* Ir4PdAuZn6 (space group I4/mmm, No. 139), ε_[001] = +1%, uniaxial: HSEsol V/N 13.6 A^3/atom
* Zn2Cd2SSe2Te (space group Amm2, No. 38): Stillinger-Weber (force field) V/N 25.8 A^3/atom
* In2SnSe (space group I-42d, No. 122): r²SCAN V/N 33.2 A^3/atom
* SrLaF5 (space group C2/c): HISS+SOC V/N 15.2 A^3/atom
* Bi2Te3-type indium(III) telluride: r2SCAN+D3(BJ) V/N 30.9 A^3/atom [measured: In2Te3 (F-43m): volume 35.18 Å³/atom (diffraction)]
* CdHgZn3S3Te2 (space group Cm, No. 8): MACE-MPA-0+D3(BJ) (machine-learned potential) V/N 24.8 A^3/atom
* pyrite platinum pernitride, ε_[001] = -1.5%, uniaxial: PBEsol V/N 9.1 A^3/atom
* Ga2PSb (space group Cm, No. 8): SCAN+rVV10 V/N 23.9 A^3/atom
* ReSTe (space group F-43m, No. 216): LAK V/N 22.6 A^3/atom [measured: volume 21.19 Å³/atom (diffraction)]
* SrCaPt2Ge2Si4 (space group Amm2): PBEsol V/N 18.5 A^3/atom
* PbHg4S5 (space group Imm2): HSE06 V/N 27.7 A^3/atom
* GaAl2N3 (space group P63mc, No. 186), at a pressure of 16 GPa: r²SCAN V/N 10.0 A^3/atom
* Sn9Si (space group R3m, No. 160), +1% biaxial strain parallel to (0001): HSE06 V/N 34.1 A^3/atom
* KNaHfF6 (space group P312, No. 149): WC V/N 18.1 A^3/atom
* NaAlPH (space group P63mc, No. 186): optPBE-vdW V/N 17.6 A^3/atom
* epsilon-indium monoselenide: r2SCAN+D3(BJ) V/N 29.6 A^3/atom